First-principles data

OFR2 gives WIr₃ (space group Pmmn, #59) a calculated band gap of 0.00 eV. LDA predicts that a substitutional platinum impurity at the nickel site (PtNi) in Ta₂Rh₅Ni (space group Pbam, #55) (substitution level 1/4) has a density of states within about 0.4 eV of the Fermi level of 0.641 states/eV per atom. HSE06 predicts that GaAl₅PAs₅ (space group R3, #146) has a calculated widest gap near the Fermi level of 2.262 eV and a calculated gap between filled and empty levels of 2.262 eV. optB88-vdW gives RbInP (010) (space group C2/m, #12) (t_film = 4.2 Å) an ionization potential of 2.16 eV. PET-OMat-S (machine-learned potential) predicts that a substitutional zirconium impurity at the calcium site (ZrCa) in CaPd₆Bi (space group P4/mmm, #123) (substitution level 1/4) has a substitution energy of -1.40 eV. r2SCAN gives tetragonal VIr (101) (t_film = 4.4 Å) a mean distance to the nearest neighbour of 2.503 Å, a distance between the film's outermost nuclei of 2.339 Å and a shortest distance between two atoms of 2.503 Å. PBEsol predicts that a (10-10)-oriented film of Y₆GaAs₂ (about 14 Å thick, orientation given in the ordered crystal's axes, with scandium in place of the outermost yttrium) has a work function of 2.98 eV. PBEsol gives α-CaF₂ a hole mass (harmonic mean over directions) of 1.906 m_e, a shear modulus (Hill average) of 42.11 GPa, a Young's modulus (Hill average) of 108.8 GPa, an elastic constant C11 of 166.7 GPa, an elastic constant C12 of 47.52 GPa and an elastic constant C44 of 33.28 GPa. In experiments on CaF2 (Fm-3m), the shear modulus is 42 GPa (cubic, 293 K, polycrystal average from single-crystal data), the Young's modulus is 110 GPa, the C11 is 164.2 GPa (single crystal, 298 K), the C12 is 45 GPa (cubic, single crystal, 298 K) and the C44 is 34.7 GPa (cubic, single crystal, 298 K). OFR2 predicts that a neutral vacant sulfur site (VS) (site 1 of 3) in HgZn₃S₃Te (space group R3m, #160) (32-site supercell, all Δμ = 0 relative to the elemental phases) (remark: doubtful: it includes the strain energy of another functional's geometry) has a formation energy of 2.09 eV. r2SCAN+SOC predicts that Ca2Pt3AlGe4 (space group P-4m2) has a density of states within about 0.4 eV of the Fermi level of 0.384 states/eV per atom. mBEEF gives AuSnBi₂ (space group Pmmn, #59) a density of states within about 0.2 eV of the Fermi level of 0.456 states/eV per atom. vdW-DF gives the (11-20) surface of MgO (space group P63mc) (8.1 Å film) an electron affinity of 2.35 eV. As measured, MgO (Fm-3m) has an electron affinity of 1 eV.